With r2SCAN meta-GGA, we obtain for a 2D form of VNi₃Te₈ (remark: not the ground state) a DOS within ~0.2 eV of E_F of 0.510 states/eV per atom, an electron spin polarization in an energy window around E_F of 34.32 % and a maximum spin magnetic moment on a single atom of 1.622 μ_B.

Calculations on MgZn3O4 (R3m) with DFT (PBE) yield a V/N of 12.5 Å³ per atom.

With revPBE, we obtain for Ni₂CuAl (P3m1, no. 156) (in the Ni₂CuSn lattice) a computed electronic band gap of 0.00 eV.

With LAK, we obtain for hexagonal FeTe (P6₃/mmc, no. 194) (relaxed from P63/mmc) a computed electronic band gap of 0.00 eV.

With MS2, we obtain for In₂VPO₈ (Amm2, no. 38) ((001)-plane biaxial strain: +2.4%) a harmonic average of the effective mass of holes over crystal directions of 1.599 m_e.

Calculations on CuCrV₂O₆ (C2, no. 5) with PBE+U yield an a of 9.865 Å, a b-axis length of 5.010 Å, a lattice parameter c of 8.881 Å and a conventional unit cell angle β of 108.7 deg.

With DFT (PBEsol), we obtain for Tl6Sb5Bi (P-4m2) (remark: doubtful: it includes the strain energy of another functional's geometry) an E_f of 0.20 eV per atom.

With PET-OMAD-S (machine-learned potential), we obtain for ordered Mg₀.₅Hg₀.₅S (R3m, no. 160) ((0001)-plane biaxial strain: -3.6%) a V/N of 22.9 Å³ per atom.

Calculations on zinc blende AlP (F-43m, no. 216) (uniaxial strain ∥ [001]: +1.5%, transverse dimensions constant) with DFT-LDA yield a computed electronic band gap of 1.40 eV. Experimentally, unstrained AlP (F-43m) has a band gap of 2.5 eV (0 K).

With DFT (PBEsol), we obtain for Fe₂CoNi (P4/mmm, no. 123) an a of 3.563 Å, a lattice parameter c of 3.405 Å, a density of 8.808 g/cc, an average nearest-neighbour interatomic distance of 2.464 Å, a smallest first-neighbour distance of iron of 2.464 Å and a distance from Fe to its farthest first-shell neighbor of 2.519 Å.

Calculations on Ag₇In₃ (P3m1, no. 156) ((0001)-plane biaxial strain: -2.25%) with DFT-LDA yield a DOS within ~0.2 eV of E_F of 0.296 states/eV per atom and a mean in-plane stress σ_∥ (positive = tensile) of -4.894 GPa.

With EAM (force field), we obtain for Ti₇Cu₃Al₄ (P4mm, no. 99) ((001)-plane biaxial strain: -1%) a strain energy of 0.559 meV/atom and a mean in-plane stress σ_∥ (positive = tensile) of -0.577 GPa.

Calculations on wurtzite AlAs with DFT-LDA yield a bulk modulus B_0 of 75 GPa. Experimentally, AlAs (zincblende, F-43m) has a bulk modulus of 77 GPa.

Calculations on face-centered cubic Pd (under an applied pressure of 3 GPa) with DFT (PBEsol) yield a V/N of 14.4 Å³ per atom. As measured, Pd (Fm-3m) at ambient pressure has a volume of 14.75 Å³/atom (diffraction).

With r2SCAN meta-GGA, we obtain for Cu₂ScGaO₄ (P-3m1, no. 164) an elastic stiffness constant C33 of 450.3 GPa, an elastic stiffness constant C44 of 25.77 GPa, a ν (Hill average) of 0.347, a longitudinal acoustic velocity (polycrystalline average) of 6.553 km s⁻¹, a v_t (polycrystal) of 3.175 km s⁻¹ and a Debye temperature from elastic constants of 466.5 K.

Calculations on γ′-TaCo₃ ((111)-plane biaxial strain: -3%) with DFT (PBEsol) yield a V/N of 11.0 Å³ per atom. Measurements on unstrained TaCo3 (Pm-3m) find a volume of 12.36 Å³/atom (diffraction).

With SevenNet-0 (machine-learned potential), we obtain for CrHfC₂ (R-3m, no. 166) an elastic stiffness constant C44 of 145.8 GPa, a ν (Hill average) of 0.258, a longitudinal acoustic velocity (polycrystalline average) of 5.782 km s⁻¹, a v_t (polycrystal) of 3.301 km s⁻¹ and a Debye temperature from elastic constants of 499.7 K.

With DFT-LDA, we obtain for schafarzikite-type CoSb₂O₄ a computed electronic band gap of 0.00 eV.

Calculations on a sheet of CuF2 (on the lattice of AgF2) with DFT (PBEsol) (remark: doubtful) yield a DOS within ~0.4 eV of E_F of 0.268 states/eV per atom.

Calculations on ordered In₀.₅Ga₀.₅Se (P-3m1, no. 164) with PBE+D3(BJ) yield a bulk modulus B_0 of 28 GPa.

With DFT (PBEsol), we obtain for Cd3HgSe4 (P-43m) (remark: doubtful: the gap is so narrow that the bands may be crossed or inverted) a computed electronic band gap of 0.11 eV.

Calculations on InAlO₃ (R32, no. 155) with DFT (PBE) yield an electron effective mass m* of 0.28 m_e.

Calculations on WAl₃ (I4/mmm, no. 139) with SevenNet-0 (machine-learned potential) yield an E_f of -0.22 eV per atom.

With r2SCAN meta-GGA, we obtain for a 2D form of ordered GaSe₀.₂₅S₀.₇₅ (uniaxial strain ε_yy = +1.6%, y in-plane and ⊥ shortest lattice vector) (remark: doubtful) an IP of 6.31 eV.